Simulation summary

With PET-MAD-S 1.6 (machine-learned potential), we obtain for AgLa<sub>4</sub>Mg<sub>3</sub> (P4/mmm) a VRH shear modulus G of 8.84 GPa, a VRH Young's modulus of 24.48 GPa, an elastic tensor component C<sub>11</sub> of 39.34 GPa, an elastic tensor component C<sub>12</sub> of 36.89 GPa, an elastic tensor component C<sub>13</sub> of 33.41 GPa and an elastic tensor component C<sub>33</sub> of 35.79 GPa.

Calculations on Cd<sub>4</sub>HgO<sub>5</sub> (C2/m) with SevenNet-0 (machine-learned potential) yield a VRH shear modulus G of 33.51 GPa, a VRH Young's modulus of 92.57 GPa, a Poisson's ratio from the Hill-averaged bulk and shear moduli of 0.381, a longitudinal sound velocity v<sub>l</sub> (polycrystalline) of 4.481 km s⁻¹, a v<sub>t</sub> (polycrystal) of 1.963 km s⁻¹ and a Debye temperature derived from elastic moduli of 274.2 K.

With MACE-MPA-0+D3(BJ) (machine-learned potential), we obtain for Ba<sub>3</sub>N<sub>3</sub>Si (R-3) a VRH shear modulus G of 24.89 GPa, a VRH Young's modulus of 64.59 GPa, an elastic tensor component C<sub>11</sub> of 94.40 GPa, an elastic tensor component C<sub>12</sub> of 44.78 GPa, an elastic tensor component C<sub>13</sub> of 29.65 GPa and an elastic tensor component C<sub>33</sub> of 84.89 GPa.

Calculations on MgAg2MnO4 (P2/m) with PBEsol yield a VRH shear modulus G of 48.99 GPa, a VRH Young's modulus of 132.1 GPa, a largest on-site spin moment of 2.531 Bohr magnetons, a Poisson's ratio from the Hill-averaged bulk and shear moduli of 0.348, a longitudinal sound velocity v<sub>l</sub> (polycrystalline) of 5.735 km s⁻¹ and a v<sub>t</sub> (polycrystal) of 2.766 km s⁻¹.

Calculations on AgCuNi<sub>6</sub> (C2/m) with SevenNet-0 (machine-learned potential) yield a VRH shear modulus G of 51.11 GPa, a VRH Young's modulus of 139.9 GPa, a Poisson's ratio from the Hill-averaged bulk and shear moduli of 0.368, a longitudinal sound velocity v<sub>l</sub> (polycrystalline) of 5.161 km s⁻¹, a v<sub>t</sub> (polycrystal) of 2.355 km s⁻¹ and a Debye temperature derived from elastic moduli of 347.2 K.

With PET-OMat-S (machine-learned potential), we obtain for Co<sub>2</sub>InMn (Fm-3m) a VRH shear modulus G of 61.31 GPa, a VRH Young's modulus of 160.8 GPa, an elastic tensor component C<sub>11</sub> of 186.6 GPa, an elastic tensor component C<sub>12</sub> of 120.0 GPa, an elastic tensor component C<sub>44</sub> of 92.14 GPa and a Poisson's ratio from the Hill-averaged bulk and shear moduli of 0.311.

Calculations on Fe<sub>7</sub>Ni<sub>2</sub>Rh (P3m1) with PET-OMat-S (machine-learned potential) yield a VRH shear modulus G of 106.1 GPa, a VRH Young's modulus of 245.2 GPa, an elastic tensor component C<sub>11</sub> of 279.2 GPa, an elastic tensor component C<sub>12</sub> of 55.86 GPa, an elastic tensor component C<sub>13</sub> of 25.58 GPa and an elastic tensor component C<sub>33</sub> of 296.2 GPa.

Calculations on Au<sub>2</sub>Ni<sub>5</sub>Rh<sub>4</sub> (P-1) with MACE-MPA-0 (machine-learned potential) yield a VRH shear modulus G of 71.06 GPa, a VRH Young's modulus of 189.6 GPa, a Poisson's ratio from the Hill-averaged bulk and shear moduli of 0.334, a longitudinal sound velocity v<sub>l</sub> (polycrystalline) of 4.821 km s⁻¹, a v<sub>t</sub> (polycrystal) of 2.407 km s⁻¹ and a Debye temperature derived from elastic moduli of 337.4 K.

Calculations on Nb<sub>2</sub>Ta<sub>5</sub> (R-3m) with PET-OMat-S (machine-learned potential) yield a VRH shear modulus G of 25.86 GPa, a VRH Young's modulus of 74.07 GPa, an elastic tensor component C<sub>11</sub> of 213.8 GPa, an elastic tensor component C<sub>12</sub> of 162.2 GPa, an elastic tensor component C<sub>13</sub> of 166.9 GPa and an elastic tensor component C<sub>33</sub> of 211.0 GPa.

With PET-OMat-S (machine-learned potential), we obtain for MgHg5Se2Te4 (P3m1) a VRH shear modulus G of 12.96 GPa, a VRH Young's modulus of 34.60 GPa, an elastic tensor component C<sub>11</sub> of 53.75 GPa, an elastic tensor component C<sub>12</sub> of 29.31 GPa, an elastic tensor component C<sub>13</sub> of 21.92 GPa and an elastic tensor component C<sub>33</sub> of 61.20 GPa.

With PET-MAD-S 1.6 (machine-learned potential), we obtain for As<sub>4</sub>In<sub>2</sub>MgSn (P1) a VRH shear modulus G of 22.94 GPa, a VRH Young's modulus of 60.05 GPa, a maximum zone-centre vibrational frequency of the computational cell of 305.1 cm^-1, a total energy with respect to the I-42m-ordered phase of 3.264 meV atom⁻¹, a Poisson's ratio from the Hill-averaged bulk and shear moduli of 0.309 and a longitudinal sound velocity v<sub>l</sub> (polycrystalline) of 4.088 km s⁻¹.

With PET-OMat-S (machine-learned potential), we obtain for Ge<sub>2</sub>NiPd<sub>2</sub>W (P-4m2) a VRH shear modulus G of 11.94 GPa, a VRH Young's modulus of 34.99 GPa, an elastic tensor component C<sub>11</sub> of 174.2 GPa, an elastic tensor component C<sub>12</sub> of 166.3 GPa, an elastic tensor component C<sub>13</sub> of 142.3 GPa and an elastic tensor component C<sub>33</sub> of 257.9 GPa.

With PET-OMat-S (machine-learned potential), we obtain for CaINSr (P-3m1) a VRH shear modulus G of 27.88 GPa, a VRH Young's modulus of 69.35 GPa, an E − E(R-3m) of -1.32 meV atom⁻¹, a Poisson's ratio from the Hill-averaged bulk and shear moduli of 0.244, a longitudinal sound velocity v<sub>l</sub> (polycrystalline) of 4.315 km s⁻¹ and a v<sub>t</sub> (polycrystal) of 2.512 km s⁻¹.

Calculations on Ag<sub>2</sub>Ca<sub>2</sub>GaSn<sub>3</sub> (Cm) (at 0.5 GPa) with SevenNet-l3i5 (machine-learned potential) yield a VRH shear modulus G of 12.62 GPa, a VRH Young's modulus of 34.99 GPa, a Poisson's ratio from the Hill-averaged bulk and shear moduli of 0.387, a longitudinal sound velocity v<sub>l</sub> (polycrystalline) of 3.313 km s⁻¹, a v<sub>t</sub> (polycrystal) of 1.425 km s⁻¹ and a Debye temperature derived from elastic moduli of 165.9 K.

Calculations on Mg<sub>2</sub>O<sub>6</sub>PbZr (R3) with PBEsol yield a VRH shear modulus G of 74.15 GPa, a VRH Young's modulus of 189.7 GPa, an elastic tensor component C<sub>11</sub> of 261.0 GPa, an elastic tensor component C<sub>12</sub> of 114.3 GPa and an elastic tensor component C<sub>13</sub> of 85.39 GPa.

With SevenNet-l3i5 (machine-learned potential), we obtain for Ti2Co3Ga (R-3m) a VRH shear modulus G of 59.48 GPa, a VRH Young's modulus of 160.4 GPa, an elastic tensor component C<sub>11</sub> of 280.1 GPa, an elastic tensor component C<sub>12</sub> of 128.0 GPa, an elastic tensor component C<sub>13</sub> of 126.9 GPa and an elastic tensor component C<sub>33</sub> of 264.0 GPa.

Calculations on CuGaNi<sub>2</sub> (P4/mmm) with PET-OMat-S (machine-learned potential) yield a VRH shear modulus G of 72.60 GPa, a VRH Young's modulus of 190.1 GPa, an elastic tensor component C<sub>11</sub> of 242.6 GPa, an elastic tensor component C<sub>12</sub> of 112.8 GPa, an elastic tensor component C<sub>13</sub> of 143.6 GPa and an elastic tensor component C<sub>33</sub> of 210.8 GPa.

With LDA, we obtain for BrCdCl<sub>2</sub>Cs (P4/mmm) a VRH shear modulus G of 17.42 GPa, a VRH Young's modulus of 45.79 GPa, an elastic tensor component C<sub>11</sub> of 75.29 GPa, an elastic tensor component C<sub>12</sub> of 27.56 GPa and an elastic tensor component C<sub>13</sub> of 22.36 GPa.

Calculations on BeHg<sub>3</sub>S<sub>2</sub>Te<sub>2</sub> (R3m) (on the lattice of BeCd3S2Te2) with PBEsol yield a VRH shear modulus G of 14.78 GPa, a VRH Young's modulus of 40.76 GPa, an elastic tensor component C<sub>11</sub> of 78.01 GPa, an elastic tensor component C<sub>12</sub> of 41.17 GPa, an elastic tensor component C<sub>13</sub> of 41.79 GPa and an elastic tensor component C<sub>33</sub> of 105.7 GPa.

With PET-MAD-S 1.6 (machine-learned potential), we obtain for As<sub>3</sub>N<sub>5</sub> (C2/c) a VRH shear modulus G of 41.03 GPa, a VRH Young's modulus of 106.5 GPa, a Poisson's ratio from the Hill-averaged bulk and shear moduli of 0.297, a longitudinal sound velocity v<sub>l</sub> (polycrystalline) of 5.972 km s⁻¹, a v<sub>t</sub> (polycrystal) of 3.207 km s⁻¹ and a Debye temperature derived from elastic moduli of 429.1 K.

With PET-OMAD-S (machine-learned potential), we obtain for MoRh8 (I4/mmm) a VRH shear modulus G of 168.9 GPa, a VRH Young's modulus of 421.1 GPa, an elastic tensor component C<sub>11</sub> of 519.7 GPa, an elastic tensor component C<sub>12</sub> of 118.4 GPa, an elastic tensor component C<sub>13</sub> of 192.3 GPa and an elastic tensor component C<sub>33</sub> of 443.3 GPa.

Calculations on Cd<sub>3</sub>Te<sub>7</sub>Zn<sub>4</sub> (Cm) with SevenNet-l3i5 (machine-learned potential) yield a VRH shear modulus G of 15.80 GPa, a VRH Young's modulus of 41.84 GPa, a Poisson's ratio from the Hill-averaged bulk and shear moduli of 0.324, a longitudinal sound velocity v<sub>l</sub> (polycrystalline) of 3.332 km s⁻¹, a v<sub>t</sub> (polycrystal) of 1.700 km s⁻¹ and a Debye temperature derived from elastic moduli of 177.9 K.

With LDA, we obtain for RbCdCl2Br (P4/mmm) a VRH shear modulus G of 15.64 GPa, a VRH Young's modulus of 41.58 GPa, an elastic tensor component C<sub>11</sub> of 76.91 GPa, an elastic tensor component C<sub>12</sub> of 25.36 GPa and an elastic tensor component C<sub>13</sub> of 21.94 GPa.

Calculations on Si<sub>5</sub>Sn (R32) (on the lattice of GeSi5) with PBEsol yield a VRH shear modulus G of 50.97 GPa, a VRH Young's modulus of 131.5 GPa, an elastic tensor component C<sub>11</sub> of 181.7 GPa, an elastic tensor component C<sub>12</sub> of 69.77 GPa, an elastic tensor component C<sub>13</sub> of 54.25 GPa and an elastic tensor component C<sub>33</sub> of 222.5 GPa.

In the lab, Mg2Si (Fm-3m) shows a shear modulus of 47.6 GPa (Voigt average from measured stiffnesses), a Young's modulus of 120 GPa (antifluorite), a C11 of 121 GPa (single crystal, 298 K, adiabatic), a C12 of 22 GPa (300 K), a C44 of 46.4 GPa (sound velocities) and a Poisson's ratio of 0.18. With PET-OMat-S (machine-learned potential), we obtain for cubic Mg<sub>2</sub>Si a VRH shear modulus G of 45.83 GPa, a VRH Young's modulus of 110.0 GPa, an elastic tensor component C<sub>11</sub> of 126.9 GPa, an elastic tensor component C<sub>12</sub> of 28.28 GPa, an elastic tensor component C<sub>44</sub> of 43.64 GPa and a Poisson's ratio from the Hill-averaged bulk and shear moduli of 0.200.

Calculations on In4GaAsSb4 (Imm2) with PET-OMat-S (machine-learned potential) yield a VRH shear modulus G of 20.29 GPa, a VRH Young's modulus of 51.96 GPa, a Poisson's ratio from the Hill-averaged bulk and shear moduli of 0.280, a calculated Vickers hardness (empirical relation) of 3.064 GPa, a longitudinal sound velocity v<sub>l</sub> (polycrystalline) of 3.521 km s⁻¹ and a v<sub>t</sub> (polycrystal) of 1.945 km s⁻¹.

Calculations on AgCu<sub>4</sub>In<sub>2</sub>Ni (Pm) with PET-OMat-S (machine-learned potential) yield a VRH shear modulus G of 29.04 GPa, a VRH Young's modulus of 80.04 GPa, a Poisson's ratio from the Hill-averaged bulk and shear moduli of 0.378, a longitudinal sound velocity v<sub>l</sub> (polycrystalline) of 4.034 km s⁻¹, a v<sub>t</sub> (polycrystal) of 1.784 km s⁻¹ and a Debye temperature derived from elastic moduli of 244.2 K.

Calculations on CoMn<sub>2</sub>Zn (F-43m) with MACE-MPA-0 (machine-learned potential) (remark: not the ground state) yield a VRH shear modulus G of 49.34 GPa, a VRH Young's modulus of 131.8 GPa, an elastic tensor component C<sub>11</sub> of 145.6 GPa, an elastic tensor component C<sub>12</sub> of 127.9 GPa, an elastic tensor component C<sub>44</sub> of 125.2 GPa and a Poisson's ratio from the Hill-averaged bulk and shear moduli of 0.336.

Calculations on As<sub>2</sub>BaHfO<sub>8</sub> (P-3m1) with CHGNet 0.3.0 (machine-learned potential) yield a VRH shear modulus G of 9.12 GPa, a VRH Young's modulus of 25.90 GPa, an elastic tensor component C<sub>11</sub> of 93.08 GPa, an elastic tensor component C<sub>12</sub> of 86.12 GPa, an elastic tensor component C<sub>13</sub> of 27.96 GPa and an elastic tensor component C<sub>33</sub> of 59.96 GPa.

Calculations on Fe<sub>5</sub>Hf<sub>4</sub>Y (P4/mmm) with PET-OMat-S (machine-learned potential) yield a VRH shear modulus G of 70.09 GPa, a VRH Young's modulus of 181.6 GPa, an elastic tensor component C<sub>11</sub> of 292.2 GPa, an elastic tensor component C<sub>12</sub> of 78.65 GPa, an elastic tensor component C<sub>13</sub> of 79.37 GPa and an elastic tensor component C<sub>33</sub> of 273.2 GPa.

Calculations on In<sub>5</sub>N<sub>4</sub>P (R3m) with PET-MAD-S 1.6 (machine-learned potential) yield a VRH shear modulus G of 42.00 GPa, a VRH Young's modulus of 112.3 GPa, an elastic tensor component C<sub>11</sub> of 179.9 GPa, an elastic tensor component C<sub>12</sub> of 82.78 GPa, an elastic tensor component C<sub>13</sub> of 73.46 GPa and an elastic tensor component C<sub>33</sub> of 212.9 GPa.

With MACE-MPA-0 (machine-learned potential), we obtain for Ga<sub>2</sub>HfO<sub>2</sub>Ti<sub>5</sub> (Amm2) a VRH shear modulus G of 77.55 GPa, a VRH Young's modulus of 202.0 GPa, a Poisson's ratio from the Hill-averaged bulk and shear moduli of 0.302, a longitudinal sound velocity v<sub>l</sub> (polycrystalline) of 6.271 km s⁻¹, a v<sub>t</sub> (polycrystal) of 3.338 km s⁻¹ and a Debye temperature derived from elastic moduli of 460.1 K.